Computed values

MgGa2GeN4 (Pmm2) | DFT (PBEsol) (remark: doubtful) | static dielectric constant ε_0: 10.5
ordered Cd0.8Zn0.2O (R3m) | AK13 | hole effective mass (harmonic mean over directions): 0.656 mₑ | median ħω of optical transitions: 6.041 eV
CsSbN2 (Fd-3m), at 2 GPa | DFT (PBEsol) | computed E_g: 0.18 eV
RbLiTeBr4Cl2 (C2) | hybrid DFT (HSE06) | mean atomic volume: 35.3 A^3/atom
Sr2CuSb (Fm-3m) | r2SCAN+D3(BJ) | mean atomic volume: 29.4 A^3/atom
Co3Pt5 (Cmmm), spin-paired calculation | DFT (LDA) (remark: doubtful: it includes the strain energy of another functional's geometry) | energy difference ΔE relative to the calculation started from ferromagnetic (FM) order: 152.2 meV per Co atom
rock-salt NiO, magnetic moments reversed on every other (001) plane | DFT (PBEsol) | crystallographic density D_x: 7.236 g/cc | average nearest-neighbour interatomic distance: 2.041 Å [experiment: NiO (cubic, Fm-3m): density = 6.67 g/cm³ (298 K)]
MoTe2 (P-6m2) | r2SCAN+rVV10 | mean atomic volume: 26.7 A^3/atom [experiment: MoTe2 (P63/mmc): volume = 24.96 Å³/atom (diffraction)]
TiCoAgAl (I-4m2) | vdW-DF-cx | mean atomic volume: 14.4 A^3/atom
SiBr4 (I-43m), at 0.5 GPa | DFT (r2SCAN) | electron effective mass: 1.14 mₑ
CdGa4Sb4Se (R3m), ε_biax = +0.8% in the (0001) plane | N12 | mean atomic volume: 29.0 A^3/atom
MnFe5Ga6 (Immm) | DFT (PBEsol) (remark: not the ground state) | total magnetic moment per atom: 0.89 μ_B/atom
K2AgAuSe2 (C2/m), at the lattice parameters of K2AgAuS2 | DFT (r2SCAN) | electron effective mass: 0.39 mₑ
Pb4SrTe5 (R-3m), ε_biax = +1.6% in the (0001) plane | DFT (PBEsol) | hole effective mass (harmonic mean over directions): 0.173 mₑ | strain energy: 3.022 meV/atom | mean in-plane normal stress in the tension-positive convention: 0.884 GPa
C8H2F4O4 (C2/m), external pressure of 4.5 GPa | r2SCAN+D3(BJ) | computed direct band gap: 4.329 eV
BTe3O3F15 (P63/m) | DFT (r2SCAN) | electron effective mass: 1.16 mₑ
WMoSeTe3 (P-6m2) | hybrid DFT (HSE06) | computed direct band gap: 0.686 eV
NiAu2CuIn2 (P3m1) | DFT (LDA) (remark: doubtful: it includes the strain energy of another functional's geometry) | formation energy per atom: -0.06 eV/atom
zinc-blende NbN (F-43m), external pressure of 1.5 GPa | DFT (r2SCAN) | mean atomic volume: 13.3 A^3/atom [experiment: NbN (Fm-3m) at ambient pressure: volume = 10.57 Å³/atom (diffraction)]
La2PdNiBi2 (P-6m2) | DFT (PBEsol) | elastic stiffness coefficient c33: 88.26 GPa | elastic stiffness coefficient c44: 37.01 GPa | Voigt-Reuss-Hill Poisson ratio ν_VRH: 0.352 | aggregate compressional wave velocity V_P: 3.457 km s⁻¹ | transverse sound velocity v_t of the polycrystalline aggregate: 1.652 km s⁻¹ | Θ_D (elastic): 189.4 K
Y3Cu3AlIn2 (Ama2) | BEEF-vdW (remark: doubtful: it includes the strain energy of another functional's geometry) | total energy with respect to the Amm2 configuration with 67% unlike-atom pairs: 5.702 meV/atom
IrO2 (P42/mnm), +4.5% shear strain between [110] and [001] | PET-OMat-S (machine-learned potential) | strain energy: 7.068 meV/atom | shear stress component: 4.684 GPa
Ta2CoIrGe2 (Pmc21), ε_biax = +2.4% in the (100) plane | DFT (PBEsol) | mean atomic volume: 14.8 A^3/atom
Ru3RhPt2 (P3m1) | MACE-MPA-0 (machine-learned potential) | compression modulus: 276 GPa
C2H6N10S2 (P-1), ε_biax = +0.5% in the (001) plane | PBE0-1/3 | computed direct band gap: 4.799 eV
SbNiF6 (R-3), at 1.5 GPa | DFT (PBEsol) | mean atomic volume: 13.3 A^3/atom
Nb2TaSiGe5 (C2), ε_biax = -2.4% in the (001) plane | HSE03+SOC | N(E) within ~0.2 eV of E_F: 0.339 states/eV per atom
PuPt2Si2 (P4/nmm), ε_biax = +1% in the (001) plane | PET-OMat-S (machine-learned potential) (remark: not the ground state) | mean atomic volume: 17.7 A^3/atom
D019 Ni3In | DFT (r2SCAN) | N(E) within ~0.2 eV of E_F: 0.845 states/eV per atom | spin polarization ratio near the Fermi energy: -60.90 % | Hill shear modulus: 63.40 GPa | VRH Young's modulus: 168.9 GPa | elastic stiffness coefficient c11: 245.0 GPa | elastic stiffness coefficient c12: 132.2 GPa
MoSiC2 (R3m) | DFT (r2SCAN) | crystallographic density D_x: 5.331 g/cc | average nearest-neighbour interatomic distance: 1.931 Å | a: 3.109 Å | lattice constant c: 66.10 Å | mean bond length between the Mo site and its 4 nearest neighbours: 2.038 Å
Rb2CuNiCl6 (P-3m1), ε_biax = -1% in the (0001) plane | MGGAC | spin polarization ratio near the Fermi energy: -100 % | highest spin moment of any atom: 1.649 Bohr magnetons
Ti6C3N2 (C2/m) | GFN1-xTB (tight binding) | compression modulus: 236 GPa